{"compound": "SnO2", "space_group": "Pbca", "system": "(001) biaxial strain, ε = +0.5%", "method": "SevenNet-l3i5 (machine-learned potential)", "cell volume per atom [Å³ per atom]": 11.5, "experimental value": "unstrained SnO2 (P42/mnm): volume = 11.92 Å³/atom (diffraction)"}